Computed values

Q: What does an estimate of Ce³⁺'s light (r²SCAN+U ΔSCF and a learned potential's force constants) give for Ca1 Hf1 O4 Rb2 (P2/c, no. 13)?
A: The estimated Stokes shift of Ce³⁺ is 0.33 eV and the estimated width of each of Ce³⁺'s two emission bands at 300 K is 243 meV.

Q: What does an estimate of Ce³⁺'s light (r²SCAN+U ΔSCF and a learned potential's force constants) give for hexagonal CaAl2O4?
A: The estimated Stokes shift of Ce³⁺ is 0.17 eV and the estimated width of each of Ce³⁺'s two emission bands at 300 K is 170 meV.

Q: What does an estimate of Ce³⁺'s light (r²SCAN+U ΔSCF and a learned potential's force constants) give for Ba4 H6 Lu3 Na1 O6 (R-3, no. 148)?
A: The estimated Stokes shift of Ce³⁺ is 0.56 eV and the estimated width of each of Ce³⁺'s two emission bands at 300 K is 346 meV.

Task: estimate the an estimate of Ce³⁺'s light (PBEsol ΔSCF and a learned potential's force constants) result for LiCa4B3N6 (Im-3m).
Answer: estimated Stokes shift of Ce³⁺ 0.29 eV and estimated width of each of Ce³⁺'s two emission bands at 300 K 228 meV

Q: What does an estimate of Ce³⁺'s light (PBEsol ΔSCF and a learned potential's force constants) give for BaSr(CN2)2 (P4/nbm) (site: Ba)?
A: The estimated Stokes shift of Ce³⁺ is 0.36 eV and the estimated width of each of Ce³⁺'s two emission bands at 300 K is 242 meV.

Task: estimate the an estimate of Ce³⁺'s light (r²SCAN+U ΔSCF and a learned potential's force constants) result for Ge4 O9 Sr1 (P321, no. 150).
Answer: estimated Stokes shift of Ce³⁺ 0.22 eV and estimated width of each of Ce³⁺'s two emission bands at 300 K 189 meV

Q: What does an estimate of Ce³⁺'s light (PBEsol ΔSCF and a learned potential's force constants) give for Li4 N6 Si2 Sr3 (C2/m, no. 12)?
A: The estimated Stokes shift of Ce³⁺ is 0.22 eV and the estimated width of each of Ce³⁺'s two emission bands at 300 K is 194 meV.

Q: What does an estimate of Ce³⁺'s light (PBEsol ΔSCF and a learned potential's force constants) give for Na1 O4 Si1 Y1 (Pnma, no. 62)?
A: The estimated Stokes shift of Ce³⁺ is 0.30 eV and the estimated width of each of Ce³⁺'s two emission bands at 300 K is 232 meV.

Task: estimate the an estimate of Ce³⁺'s light (r²SCAN+U ΔSCF and a learned potential's force constants) result for B1 Gd1 Ge1 O5 (P21/c, no. 14).
Answer: estimated Stokes shift of Ce³⁺ 0.23 eV and estimated width of each of Ce³⁺'s two emission bands at 300 K 196 meV

Q: What does an estimate of Ce³⁺'s light (r²SCAN+U ΔSCF and a learned potential's force constants) give for Sr2LaAlO5 (Fmmm)?
A: The estimated Stokes shift of Ce³⁺ is 0.47 eV and the estimated width of each of Ce³⁺'s two emission bands at 300 K is 281 meV.

Task: estimate the an estimate of Ce³⁺'s light (r²SCAN+U ΔSCF and a learned potential's force constants) result for Ca1 N2 Sn1 (P63/mmc, no. 194).
Answer: estimated Stokes shift of Ce³⁺ 0.22 eV and estimated width of each of Ce³⁺'s two emission bands at 300 K 210 meV

Task: estimate the an estimate of Ce³⁺'s light (r²SCAN+U ΔSCF and a learned potential's force constants) result for CaHf(CN2)3 (R3c).
Answer: estimated Stokes shift of Ce³⁺ 0.19 eV and estimated width of each of Ce³⁺'s two emission bands at 300 K 183 meV

Q: What does an estimate of Ce³⁺'s light (PBEsol ΔSCF and a learned potential's force constants) give for Ca3MgHfSi3O12 (Ia-3)?
A: The estimated Stokes shift of Ce³⁺ is 0.27 eV and the estimated width of each of Ce³⁺'s two emission bands at 300 K is 221 meV.

Q: What does an estimate of Ce³⁺'s light (PBEsol ΔSCF and a learned potential's force constants) give for Ac1 K1 O2 (R-3m, no. 166)?
A: The estimated Stokes shift of Ce³⁺ is 0.27 eV and the estimated width of each of Ce³⁺'s two emission bands at 300 K is 215 meV.

Q: What does an estimate of Ce³⁺'s light (PBEsol ΔSCF and a learned potential's force constants) give for Al4 Gd3 N7 O4 Si2 (P4bm, no. 100)?
A: The estimated Stokes shift of Ce³⁺ is 0.29 eV and the estimated width of each of Ce³⁺'s two emission bands at 300 K is 233 meV.

Task: estimate the an estimate of Ce³⁺'s light (PBEsol ΔSCF and a learned potential's force constants) result for Ca3 Ge1 O9 Si2 (P-1, no. 2).
Answer: estimated Stokes shift of Ce³⁺ 0.27 eV and estimated width of each of Ce³⁺'s two emission bands at 300 K 212 meV

Task: estimate the an estimate of Ce³⁺'s light (r²SCAN+U ΔSCF and a learned potential's force constants) result for Al1 B6 O18 Sr6 Y1 (R-3, no. 148).
Answer: estimated Stokes shift of Ce³⁺ 0.15 eV and estimated width of each of Ce³⁺'s two emission bands at 300 K 168 meV

Q: What does an estimate of Ce³⁺'s light (r²SCAN+U ΔSCF and a learned potential's force constants) give for Ba1 I3 In1 (Pnma, no. 62)?
A: The estimated Stokes shift of Ce³⁺ is 0.08 eV and the estimated width of each of Ce³⁺'s two emission bands at 300 K is 108 meV.

Q: What does an estimate of Ce³⁺'s light (r²SCAN+U ΔSCF and a learned potential's force constants) give for Al2 Ca3 Li2 Mg2 N6 (P21/c, no. 14)?
A: The estimated Stokes shift of Ce³⁺ is 0.25 eV and the estimated width of each of Ce³⁺'s two emission bands at 300 K is 215 meV.

Task: estimate the an estimate of Ce³⁺'s light (r²SCAN+U ΔSCF and a learned potential's force constants) result for Cl4 Lu2 S1 (C2/c, no. 15).
Answer: estimated Stokes shift of Ce³⁺ 0.34 eV and estimated width of each of Ce³⁺'s two emission bands at 300 K 226 meV

Q: What does an estimate of Ce³⁺'s light (r²SCAN+U ΔSCF and a learned potential's force constants) give for As1 Ba2 K1 O5 (I4/mcm, no. 140) (remark: in a strongly distorted host)?
A: The estimated Stokes shift of Ce³⁺ is 1.08 eV and the estimated width of each of Ce³⁺'s two emission bands at 300 K is 412 meV.

Q: What does an estimate of Ce³⁺'s light (PBEsol ΔSCF and a learned potential's force constants) give for CaMgSiO4 olivine?
A: The estimated Stokes shift of Ce³⁺ is 0.24 eV and the estimated width of each of Ce³⁺'s two emission bands at 300 K is 212 meV.

Q: What does an estimate of Ce³⁺'s light (PBEsol ΔSCF and a learned potential's force constants) give for Al1 Li1 N2 Sr1 (P21/c, no. 14)?
A: The estimated Stokes shift of Ce³⁺ is 0.22 eV and the estimated width of each of Ce³⁺'s two emission bands at 300 K is 199 meV.

Q: What does an estimate of Ce³⁺'s light (r²SCAN+U ΔSCF and a learned potential's force constants) give for La3Sc2Al3O12 (Ia-3d)?
A: The estimated Stokes shift of Ce³⁺ is 0.38 eV and the estimated width of each of Ce³⁺'s two emission bands at 300 K is 271 meV.